Calculated properties

At the DFT-r2SCAN level, Bi(SeO3)Cl in Pnma, #62 shows a field gradient Vzz (Bi) of -20.4 ×10²¹ V/m², a field gradient's asymmetry (Bi) of 0.22, a quadrupole coupling size (Bi) of 209 MHz, a highest NQR line (Bi) of 34.6 MHz, a field gradient Vzz (Se) of -35.3 ×10²¹ V/m² and a field gradient's asymmetry (Se) of 0.12.
At the DFT-r2SCAN level, Pd3In2 in P6_3/mmc, #194 shows an interband ε2 (3 eV) of 9.8 and an interband ε2 (5 eV) of 5.0.
Experiment gives KEuSiS4 (P21) a band gap of 1.72 eV. At the DFT-HSE06 level, KEuSiS4 in P21 shows a calculated band gap of 1.01 eV.
According to DFT-r2SCAN, Heusler Ni2NbGa in Fm-3m has a formation energy of -0.36 eV/atom.
At the DFT-r2SCAN level, Ni4CdP3 in Imm2, #44 shows an absorption of a small sphere in water (400 to 700 nm) of 16 μm²/μm³ and an absorption of a small sphere in water (700 to 1350 nm) of 4.7 μm²/μm³.
At the r²SCAN+U level, potassium tetrafluoromanganate(II) (K2MnF4) in I4/mmm, #139 shows a gap slope with pressure of 27.6 meV/GPa, a calculated gap slope with log volume of -1.34 eV, a calculated least direct gap slope with log volume of -1.38 eV, a log moment slope with log volume of 0.05 and a hydrostatic bulk modulus of 48.6 GPa.
According to DFT-r2SCAN, LaYZn2Ga2 in P3m1, #156 has a permittivity at 633 nm (ε1) of -3.8 and a permittivity at 633 nm (ε2) of 18.
According to r²SCAN+rVV10 shifted to the HSE06 gap, RaMg2Se3 in Immm, #71 has a refractive index at 589 nm (along a) of 2.39, a refractive index at 589 nm (along b) of 2.46 and a refractive index at 589 nm (along c) of 2.42.
According to DFT-r2SCAN, SrRuPdSn2 in P4/nmm, #129 has an electrons per atom (filled shells, Sn 5p) of 2.8 and a band centre from the Fermi level (filled shells, Sn 5p) of -2.74 eV.
According to DFT-r2SCAN, La2Ni4IrGe3 in P-4m2, #115 has an elastic constant (C11) of 177 GPa, an elastic constant (C12) of 69.2 GPa, an elastic constant (C13) of 114 GPa, an elastic constant (C33) of 168 GPa, an elastic constant (C44) of 49.2 GPa and an elastic constant (C66) of 31.8 GPa.
At the DFT-r2SCAN level, CsLiZnS2 in I-4m2, #119 shows a gap slope with pressure of 115 meV/GPa, a calculated gap slope with log volume of -3.79 eV, a calculated least direct gap slope with log volume of -3.79 eV and a hydrostatic bulk modulus of 33.1 GPa.
According to DFT-r2SCAN, Rb4Sr3UO8 in R-3m has an electrons per atom (filled shells, O 2p) of 5.1 and a band centre from the valence band top (filled shells, O 2p) of -2.16 eV.
According to DFT-r2SCAN, Ba(O2)3 in Pbca, #61 has a nearest neighbours (O–O) of 1.26 Å and a nearest neighbours (Ba–O) of 2.68 Å.
At the DFT-r2SCAN level, Ba3Mo2O9 in R-3c, #167 shows an electron mass (in the ab plane) of 8.9 m_e and an electron mass (along c) of 2.4 m_e.
According to DFT-r2SCAN, Ca4Zn3Al in R-3m, #166 has a volume of 24.8 Å³/atom.
According to DFT-r2SCAN, La2Ni4Zn5 in Fmmm, #69 has a resistivity times mean free path along worst axis of 21.2 ×10⁻¹⁶ Ω m².
According to r²SCAN+rVV10, KLaHgBr6 in P-31c, #163 has an energy above hull of 85 meV/atom, a cohesive energy of 3.22 eV/atom, a density of 4.37 g/cm³ and a formation energy with spin-orbit coupling of -1.569 eV/atom.
At the DFT-r2SCAN level, TiWCu in P4/nmm, #129 shows a formation energy of -0.12 eV/atom.
At the DFT-r2SCAN level, BaPtSi2 in Pmmn shows a shear modulus of 30.8 GPa, a Young's modulus of 81.2 GPa, a Poisson ratio of 0.32, a density of 7.15 g/cm³, a hydrostatic bulk modulus of 71.7 GPa and a universal anisotropy index of 2.8.
At the DFT-r2SCAN level, BaSr3Ni in Pm-3m, #221 shows an interband ε2 (3 eV) of 4.8 and an interband ε2 (5 eV) of 1.2.
At the DFT-r2SCAN level, Ba2SrNb5O15 in P4/mbm shows a mean Bader basin volume (Ba) of 23.5 Å³, a mean Bader basin volume (Sr) of 15.5 Å³, a mean Bader basin volume (Nb) of 9.1 Å³ and a mean Bader basin volume (O) of 13.8 Å³.
At the DFT-r2SCAN level, K3PaO4 in P2/c, #13 shows a distance to the next valence band of 0.00 eV.
According to r²SCAN+rVV10, AgMn(IO3)4 in P-1, #2 has a largest spin moment within a sphere of 3.25 μB.
At the DFT-r2SCAN level, TaPd5 in Cmmm, #65 shows a formation energy of -0.40 eV/atom.
According to r²SCAN+rVV10, SrCaNiSi in R3m, #160 has a formation energy of -0.41 eV/atom.
At the r²SCAN shifted to the HSE06 gap level, Ba3ZnTa2O9 in P-3m1 shows a refractive index at 589 nm (across c) of 2.11 and a refractive index at 589 nm (along c) of 2.10.
At the DFT-r2SCAN level, AuAsF6 in F-43m shows a mean Bader charge (Au) of 0.81 e, a mean Bader charge (As) of 3.24 e and a mean Bader charge (F) of -0.68 e.
At the DFT-HSE06 level, FrMgPO4·6H2O in F-43m shows a calculated least direct gap of 6.31 eV, a calculated band gap with spin-orbit coupling of 6.29 eV and a calculated least direct gap with spin-orbit coupling of 6.31 eV.
According to DFT-r2SCAN, TaSnSb in Fddd, #70 has a resistivity times mean free path along worst axis of 37.3 ×10⁻¹⁶ Ω m².
According to DFT-r2SCAN, ScTi2AlN in P4/mmm, #123 has a mean interband ε2 from 800 to 2500 nm of 18.
According to DFT-r2SCAN, SrMg11Cu in C2/m, #12 has a field gradient Vzz (Sr) of 1.02 ×10²¹ V/m², a field gradient's asymmetry (Sr) of 0.13, a quadrupole coupling size (Sr) of 7.55 MHz, a highest NQR line (Sr) of 1.26 MHz, a field gradient Vzz (Cu) of -0.79 ×10²¹ V/m² and a field gradient's asymmetry (Cu) of 0.42.
At the DFT-r2SCAN level, Zr6GeTe2 in P-62m, #189 shows a field gradient Vzz (Ge) of -8.66 ×10²¹ V/m², a field gradient's asymmetry (Ge) of 0.00, a quadrupole coupling size (Ge) of 41.1 MHz, a highest NQR line (Ge) of 6.84 MHz, a field gradient Vzz (Te) of -0.72 ×10²¹ V/m² and a field gradient's asymmetry (Te) of 0.00.